Calculations on MoV2C2 in #166 with DFT (r2SCAN) yield a ΔEf of -0.37 eV atom⁻¹.
Calculations on InBN2 in #115 (+3% strain applied along the [001] axis) with SevenNet-l3i5+D3(BJ) (machine-learned potential) yield a volume of 10.2 Å³ per atom.
Calculations on vacancy-ordered double perovskite Rb2SnBr6 in Fm-3m (+2.25% biaxial strain in the (001) plane) with PET-MAD-S 1.6 (machine-learned potential) yield an E(ε) − E(0) of 1.151 meV per atom and an average in-plane stress (tensile positive) of 0.257 GPa.
Calculations on TiAgCu2 in #225 with DFT-PBEsol yield a volume of 13.7 Å³ per atom.
Calculations on FeNi2S4 in #12 (in the unit cell of FeNi2Se4) with DFT-PBEsol (remark: doubtful: it relaxed to a cell whose proportions differ from the given one's by over 8%) yield a magnetization M of 0.27 μB per atom.
Calculations on Zn3Cd in R-3m with DFT-PBEsol yield a Drude plasma energy ħω_p averaged over directions of 10.39 eV, a Drude ħω_p (ab-plane component) of 11.10 eV, an intraband plasma frequency ωp (E ∥ c) of 8.805 eV, a directionally averaged resistivity–mean free path product of 6.960 10⁻¹⁶ Ω m², a basal-plane ρλ of 6.122 10⁻¹⁶ Ω m² and a ρ × λ parallel to the c axis of 9.583 10⁻¹⁶ Ω m².
Calculations on Cd2Mg2HgZnS6 in #8 with SevenNet-0 (machine-learned potential) yield a S-wave velocity of the polycrystalline material of 2.100 km/s and a Debye temperature ΘD from the average sound velocity of 242.6 K.
With DFT (r2SCAN), we obtain for CsNa2BiBr6 in #146 (+2.4% biaxial strain parallel to (0001), zero out-of-plane strain) a lowest optical-branch frequency at the BZ center (negative for an imaginary mode) of 28.17 1/cm, a mean clamped-ion dielectric constant of 3.123, a direction-averaged n(0) of 1.767 and a ne − no of -0.021.
Calculations on rutile SnO2 in P42/mnm (+3.6% biaxial strain in the (110) plane, other dimensions held) with DFT (r2SCAN) yield an E(ε) − E(0) of 49.28 meV per atom and an average in-plane stress (tensile positive) of 16.97 GPa.
Calculations on ScTiPtGa in #99 with DFT (r2SCAN) yield a ΔEf of -0.81 eV atom⁻¹.
Measurements on Ti2Sn (P63/mmc) find a volume of 17.81 Å³/atom (diffraction). With DFT (r2SCAN), we obtain for Ti2Sn in #194 a volume of 18.1 Å³ per atom.
With SevenNet-0 (machine-learned potential), we obtain for MgNbIrZn in #216 (remark: without LO-TO splitting) a highest optical phonon frequency at Γ of 247 1/cm.